Calculated properties

NaMgHf₃N₅ in Cm
functional: r²SCAN
calculated band gap: 1.3 eV

Sr2CuTaO6 in R-3
functional: r²SCAN+U
calculated band gap: 1.3 eV

Tl₂CdSe₂ in Ibam
functional: HSE06+D3
calculated band gap: 1.3 eV

Mg₂P₂O₇ in P4₂/ncm
functional: HSE
calculated band gap: 6.8 eV

CaAl₂O₄ in P2₁/m
functional: HSE
calculated band gap: 6.9 eV

C15 LaNi₂
functional: r²SCAN
calculated band gap: 0.0 eV
experimental value: LaNi2 (phase not stated): band gap 0 eV (a metal, no gap)

Bi₂CrSbS₆ in P2₁/c
functional: r²SCAN+rVV10
calculated band gap: 1.0 eV

BaSO4 in P-43m
functional: HSE
calculated band gap: 6.9 eV

Na₁₇Nd₁₁Bi₈O₃₆ in Cm
functional: r²SCAN+rVV10
remark: 4f levels left out
calculated band gap: 0.9 eV

Ca₃ZrO₅ in Pmc2₁, no spin
functional: r²SCAN
calculated band gap: 3.8 eV

Sb₂SeS₂ in Pnma
functional: HSE06+D3
calculated band gap: 1.4 eV
experimental value: Sb2SeS2 (alloy, Pnma): band gap 1.42 eV (film, optical transmission)

Mg₅Sn₃Ge₂P₁₀ in Pna2₁
functional: HSE
calculated band gap: 2.2 eV

CaB₂O₄ in P2₁/c
functional: r²SCAN
calculated band gap: 7.2 eV

GeV2N4 in Fd-3m
functional: GGA-PBEsol
calculated band gap: 0.0 eV

o-LuMnO₃
functional: HSE
calculated band gap: 2.7 eV
experimental value: LuMnO3 (P63cm): band gap 1.1 eV (single crystal, onset of optical conductivity)

BiTiSiO₅ in P1̄
functional: r²SCAN+U+rVV10
calculated band gap: 1.6 eV